First-principles data

With OFR2, we obtain for a neutral vacancy on the Ti sublattice (V_Ti) (site 2 of 2) in tantalum titanium carbide (Ta5Ti3C8) (space group C222, No. 21) (32 atoms per supercell, pure elements as reference) (remark: doubtful: it includes the strain energy of another functional's geometry) a formation energy E_f of 5.78 eV.
Calculations on an Ir-for-Rh substitution (Ir_Rh) in Sc3Rh2In3 intermetallic (space group P-62m, No. 189) (on 1 of 6 sublattice sites) with rev-vdW-DF2 yield a density of states within about 0.4 eV of the Fermi energy of 0.627 states/eV per atom.
Calculations on the (110) surface of CaSc4Ga5 (space group P4/mmm) (9.5 Å film) with PBEsol yield a workfunction of 3.60 eV.
Calculations on BiS2 (bismuth disulfide) (space group C2/m, No. 12) with r2SCAN+rVV10 yield a theoretical electronic band gap of 1.35 eV. When BiS2 (C2/m) is measured, the optical gap is 1.1 eV (at an unstated temperature, by UV-Vis-NIR spectroscopy).
Calculations on CrMoC (space group Ima2) with LDA (remark: doubtful: it includes the strain energy of another functional's geometry) yield a formation enthalpy of 0.12 eV atom⁻¹.
With HSE06, we obtain for a (10-11)-oriented surface of Rh4Cu intermetallic (space group R-3m, No. 166) (d_slab = 9.2 Å) a theoretical electronic band gap of 0.00 eV.
Calculations on neutral interstitial Ti (Ti_i) in rubidium titanium selenide (RbTi5Se8) (space group C2/m, No. 12) (28 atoms per supercell, pure elements as reference) with r2SCAN yield a formation energy E_f of -0.06 eV.
With PET-MAD-S 1.6 (machine-learned potential), we obtain for a neutral B interstitial defect (B_i) in Y8GaSb3Te4 (space group R-3m, No. 166) (32 atoms per supercell, pure elements as reference) a formation energy E_f of 2.08 eV.